Computed values

Q: What does DFT-r2SCAN give for ZnCu<sub>2</sub>GeSe<sub>4</sub> [Pmn2<sub>1</sub>, #31] (under biaxial strain of +0.8% in the (100) plane)?
A: The energy relative to the unstrained cell is 0.992 meV/atom and the mean in-plane stress, positive in tension is 0.983 GPa.

Q: What does MS2 give for 1:2 ordered perovskite Ta<sub>2</sub>MgBa<sub>3</sub>O<sub>9</sub> (P = 9 GPa) (remark: doubtful)?
A: The hole mass (harmonic mean over directions) is 1.236 m_e.

Q: What does DFT-HSE06 give for Ba<sub>2</sub>AgLiTe<sub>2</sub>F<sub>2</sub> [P-4m2, #115]?
A: The formation energy is -2.3 eV/atom.

Task: estimate the DFT (LDA) result for HfScN [P-6m2, #187] (P = 10 GPa).
Answer: density of states within about 0.2 eV of the Fermi level 0.360 states/eV per atom

Experimentally, C16H10O4S10 (P-1) at ambient pressure has a volume of 13.41 Å³/atom (110 K, diffraction).
Task: estimate the rVV10 result for C<sub>16</sub>H<sub>10</sub>O<sub>4</sub>S<sub>10</sub> [P-1, #2] (P = 2 GPa) (remark: doubtful: the cell isn't fully relaxed).
Answer: volume 12 Å³/atom

Q: What does DFT-HSE06 give for Ca<sub>2</sub>Ge<sub>3</sub>O<sub>8</sub> [C2/m, #12]?
A: The calculated band gap is 5.1 eV.

Task: estimate the GFN1-xTB (tight binding) result for Al4P3Bi [I-42m].
Answer: volume 25 Å³/atom

Task: estimate the DFT-PBEsol result for Fe<sub>2</sub>MnTi [P4/mmm, #123].
Answer: density of states within about 0.2 eV of the Fermi level 1.023 states/eV per atom, mean Fermi velocity 2.180 10⁵ m/s, largest spin moment on one atom 2.288 μB, magnetocrystalline anisotropy (positive for an easy axis) -0.011 meV/atom, magnetocrystalline anisotropy per volume (positive for an easy axis) -0.156 MJ/m³ and orbital moment of the most magnetic element 0.023 μB